compound, space group, system, observed, functional, remark, result
orthorhombic TiNbGe2Si2, F222, fixed TiVGe2Si2 cell, -, r2SCAN+rVV10, -, density of electronic states g(E) within roughly 0.2 eV on either side of the Fermi level 0.229 states/eV per atom
hexagonal Pt2Cu3Al3, P-6m2, -, -, DFT (PBEsol), -, density of electronic states g(E) within roughly 0.2 eV on either side of the Fermi level 0.448 states/eV per atom
Nb3VC2N2, Cm, -1% uniaxial strain along [001], -, DFT (PBEsol), -, "density of electronic states g(E) within roughly 0.2 eV on either side of the Fermi level 0.577 states/eV per atom; energy relative to the unstrained structure 1.275 meV atom⁻¹; σ (uniaxial, tension positive) -3.753 GPa"
rhombohedral diiron trisulfide, R-3c, uniaxial strain ε = +3% along [0001], -, r2SCAN meta-GGA, doubtful, density of electronic states g(E) within roughly 0.2 eV on either side of the Fermi level 0.339 states/eV per atom
hexagonal CoNi2Cu, P-6m2, fixed RuNi2Cu cell, -, DFT (PBE), -, density of electronic states g(E) within roughly 0.2 eV on either side of the Fermi level 1.274 states/eV per atom; ⟨vF⟩ 2.628 10⁵ m/s; spin polarization around the Fermi energy -71.42 %; highest spin magnetic moment among all atomic sites 1.781 μB; free-carrier plasma energy averaged over all directions 5.822 eV; basal-plane Drude plasma energy ħω_p 5.914 eV
CoNi2Cu2, R3m, -, -, AM05, -, density of electronic states g(E) within roughly 0.2 eV on either side of the Fermi level 0.966 states/eV per atom; spin polarization around the Fermi energy -53.08 %; highest spin magnetic moment among all atomic sites 1.587 μB
hexagonal MoSiC2, P6_3mc, -1% isotropic strain within the (0001) plane, -, DFT (PBEsol), -, density of electronic states g(E) within roughly 0.2 eV on either side of the Fermi level 0.376 states/eV per atom; energy relative to the unstrained structure 3.457 meV atom⁻¹; average in-plane stress (σxx + σyy)/2 (tensile > 0) -4.676 GPa
trigonal MnCo2, P-3m1, -, -, r2SCAN meta-GGA, -, density of electronic states g(E) within roughly 0.2 eV on either side of the Fermi level 1.492 states/eV per atom; ⟨vF⟩ 2.941 10⁵ m/s
trigonal Ta2Nb2CN3, P3m1, -, -, DFT (PBE), -, density of electronic states g(E) within roughly 0.2 eV on either side of the Fermi level 0.263 states/eV per atom
cubic ordered Ga0.5Al0.5, Pm-3m, -, -, SCAN, -, density of electronic states g(E) within roughly 0.2 eV on either side of the Fermi level 0.400 states/eV per atom
NiAs-type molybdenum mononitride, P6_3/mmc, -, -, r2SCAN meta-GGA, -, density of electronic states g(E) within roughly 0.2 eV on either side of the Fermi level 0.451 states/eV per atom; ⟨vF⟩ 7.186 10⁵ m/s
AgCuAl, Imm2, +2% uniaxial strain along [001], -, DFT (PBEsol), -, density of electronic states g(E) within roughly 0.2 eV on either side of the Fermi level 0.240 states/eV per atom; ⟨vF⟩ 10.83 10⁵ m/s
hexagonal V2STe2, P-6m2, -, -, DFT (PBEsol), "doubtful: the average over energy may be far from the value at the Fermi level itself, and can even change the other way", density of electronic states g(E) within roughly 0.2 eV on either side of the Fermi level 0.480 states/eV per atom
rhombohedral Mn2Ir4HgGe, R-3m, "+3% equibiaxial strain in (0001), other strain components zero", -, r2SCAN meta-GGA, -, density of electronic states g(E) within roughly 0.2 eV on either side of the Fermi level 0.500 states/eV per atom; spin polarization around the Fermi energy 61.45 %; highest spin magnetic moment among all atomic sites 3.868 μB; energy relative to the unstrained structure 38.07 meV atom⁻¹; average in-plane stress (σxx + σyy)/2 (tensile > 0) 12.69 GPa
orthorhombic HfZrN, Cmmm, uniaxial strain ε = +1% along [010], -, DFT (PBEsol), -, "density of electronic states g(E) within roughly 0.2 eV on either side of the Fermi level 0.464 states/eV per atom; energy relative to the unstrained structure 1.469 meV atom⁻¹; σ (uniaxial, tension positive) 3.040 GPa"
L10 iron platinum, -, -, "ordered moment = 2.8 μB (for Fe, by neutron diffraction, on a bulk sample)", DFT (PBE), -, density of electronic states g(E) within roughly 0.2 eV on either side of the Fermi level 0.672 states/eV per atom; ⟨vF⟩ 5.023 10⁵ m/s; spin polarization around the Fermi energy -41.09 %; highest spin magnetic moment among all atomic sites 2.944 μB
tetragonal HfTaB2, P4/mmm, -, -, r2SCAN meta-GGA, -, density of electronic states g(E) within roughly 0.2 eV on either side of the Fermi level 0.298 states/eV per atom; ⟨vF⟩ 8.280 10⁵ m/s
cubic columbium carbide, F-43m, "+1.5% [111] uniaxial strain, lateral dimensions fixed", -, DFT (PBE), -, "density of electronic states g(E) within roughly 0.2 eV on either side of the Fermi level 0.507 states/eV per atom; ⟨vF⟩ 5.256 10⁵ m/s; energy relative to the unstrained structure 2.465 meV atom⁻¹; σ (uniaxial, tension positive) 4.513 GPa"
cubic Li2AgIn, F-43m, -, -, DFT-LDA, -, density of electronic states g(E) within roughly 0.2 eV on either side of the Fermi level 0.319 states/eV per atom; ⟨vF⟩ 10.34 10⁵ m/s
Fe5PtNi4, P4/mmm, -, -, DFT-LDA, -, density of electronic states g(E) within roughly 0.2 eV on either side of the Fermi level 0.753 states/eV per atom; spin polarization around the Fermi energy -34.14 %; highest spin magnetic moment among all atomic sites 2.521 μB
rhombohedral Co3PtSi4, R3, -, -, DFT (PBE), -, density of electronic states g(E) within roughly 0.2 eV on either side of the Fermi level 0.436 states/eV per atom
WReS4, -, free-standing 2D crystal, -, DFT (PBE), -, density of electronic states g(E) within roughly 0.2 eV on either side of the Fermi level 0.538 states/eV per atom
NbCuBr2F, P2/m, -, -, AM05+U, "doubtful: a missing or small moment may come from starting with too little spin, or none", density of electronic states g(E) within roughly 0.2 eV on either side of the Fermi level 0.848 states/eV per atom
hexagonal ZrMoN2, P-6m2, +2% isotropic strain within the (10-10) plane, -, r2SCAN+rVV10, -, density of electronic states g(E) within roughly 0.2 eV on either side of the Fermi level 0.289 states/eV per atom